Computed values

orthorhombic SrCu₂O₃ (Cmmm)
functional: r2SCAN+U
theoretical least direct gap: 1.97 eV

orthorhombic PbYCuS₃ (Pnma)
functional: DFT-HSE06
theoretical least direct gap: 2.49 eV

MgCr2S4 (Fd-3m)
functional: r2SCANh
theoretical least direct gap: 2.69 eV
density: 3.23 g/cm³
energy above competing phases: -36 meV/atom

Li2HgSiSe4 (I-42m)
functional: DFT-HSE06
theoretical least direct gap: 2.27 eV

rhombohedral Ca₄CdS₅ (R3m)
functional: DFT-HSE06
theoretical least direct gap: 3.04 eV

Al6S7 (P21/m)
functional: DFT-HSE06
theoretical least direct gap: 0.67 eV

SrMg2Ga2N4 (Cm)
functional: DFT-r2SCAN
theoretical least direct gap: 2.31 eV

rhombohedral Y₃IrO₆ (R3̄)
functional: DFT-HSE06
theoretical least direct gap: 3.92 eV
density: 6.75 g/cm³
energy above competing phases: 40 meV/atom

monoclinic CsGaS₃ (P2₁/c)
functional: DFT-HSE06
theoretical least direct gap: 3.67 eV
measured: band gap = 2.78 eV (powder, optical absorption edge)

tetragonal Li₂HgGeO₄ (I4̄2m)
functional: DFT-HSE06
theoretical least direct gap: 3.08 eV

triclinic Li₅NbO₅ (P1̄)
functional: DFT-HSE06
theoretical least direct gap: 5.59 eV
density: 3.20 g/cm³
energy above competing phases: 5 meV/atom

orthorhombic ScVO₃ (Ibca)
functional: r2SCAN+U
theoretical least direct gap: 1.08 eV

tetragonal Sr₅Bi₂O₂ (P4/mmm)
functional: DFT-HSE06
theoretical least direct gap: 1.19 eV
density: 5.67 g/cm³
energy above competing phases: 53 meV/atom

tetragonal Hf₂TiO₆ (P4₂/mnm)
functional: DFT-HSE06
theoretical least direct gap: 4.36 eV
theoretical band gap with spin-orbit coupling: 4.31 eV

rhombohedral Ag₆(TeO₆)(O₂) (R3̄)
functional: DFT-HSE06
theoretical least direct gap: 0.71 eV

orthorhombic TiV₂O₄ (Cmmm)
functional: DFT-HSE06
theoretical least direct gap: 1.38 eV

Ca2SnSe4 (Cmmm)
functional: r2SCAN+rVV10
theoretical least direct gap: 0.70 eV

orthorhombic CsSmCdSe₃ (Cmcm)
functional: DFT-HSE06
remark: 4f levels left out
theoretical least direct gap: 3.04 eV
measured: band gap = 2.45 eV (single crystal, (001) face)

tetragonal Ca₂MnO₄ (I4/mmm)
functional: DFT-r2SCAN
theoretical least direct gap: 1.38 eV

tetragonal Cu₂InBS₄ (I4̄)
functional: B3LYP
theoretical least direct gap: 2.59 eV
theoretical band gap with spin-orbit coupling: 2.51 eV
density: 4.26 g/cm³
energy above competing phases: 53 meV/atom

monoclinic Ba₃Si₂As₄ (C2/c)
functional: DFT-HSE06
theoretical least direct gap: 1.46 eV
density: 4.62 g/cm³
energy above competing phases: -20 meV/atom

triclinic V₄O₇ (P1̄)
functional: r2SCAN+U
theoretical least direct gap: 0.40 eV
measured: band gap = 0.15 eV

orthorhombic HgSO₄ (Pmn2₁)
functional: DFT-HSE06
theoretical least direct gap: 3.78 eV

monoclinic LiCa₂Nb₃O₁₀ (P2₁/c)
functional: DFT-HSE06
theoretical least direct gap: 3.74 eV